First-principles data

DFT (LDA) predicts that c-boron nitride (ε_[110] = +1.2%, uniaxial) has a cell volume per atom of 5.8 A^3/atom. In the lab, unstrained BN (F-43m) shows a volume of 5.91 Å³/atom (diffraction).